crystal; space group; functional; remark; computed band gap Eg [eV]; experiment
NdTaO4; Cmc21; r²SCANh; 4f levels left out; 4.90; -
MgNiP2O7; P21; r²SCAN+U; -; 3.43; -
Cu2NiTiO4; C2/c; r²SCAN+U; -; 1.57; -
Al4SnGeTe2; I-42m; HSE06; -; 1.06; -
ZnAl; P63/mmc; r2SCAN; -; 0.00; -
ZnGaGeN3; Cm; DD-RSH-CAM with spin-orbit coupling; -; 2.85; ZnGaGeN3 (alloy, P63mc): band gap = 3.03 eV (diffuse reflectance)
Cd3ZnGe2Si2As8; P-4; HSE06; -; 1.05; -
Li2O2; P-6; HSE06; -; 3.96; Li2O2 (P63/mmc): optical gap = 3.0 eV (powder, 295 K, UV/Vis diffuse reflectance)